We ran r²SCAN+rVV10 on Tl3InBrCl3 (R3m) (remark: without LO-TO splitting) and found that its top optical phonon is 134 cm-1.
When rhombohedral Sb3 Ti1 Y2 (R-3m) is calculated with GGA-PBEsol, the phonon-limited resistivity at 300 K along the best direction is 40.88 μΩ cm, the ratio of the highest to the lowest resistivity by direction is 1.36, the phonon-limited resistivity at 77 K by Ziman's formula is 7.21 μΩ cm, the rise of the phonon-limited resistivity with temperature at 300 K is 0.36 % per K, the Drude lifetime of the electrons at 300 K is 14.7 fs and the plasma energy in PBEsol is 2.73 eV.
When PbBrF (P-6m2) is calculated with r²SCAN, static, by perturbation theory, the powder-averaged static d is 9.02 pm/V and the largest static d for like polarisations is 13.08 pm/V.
We ran r2SCAN meta-GGA on tetragonal Bi1 Ca2 (I4/mmm) and found that its volume is 33.1 Å³/atom. In experiments on it, the volume is 30.71 Å³/atom (diffraction).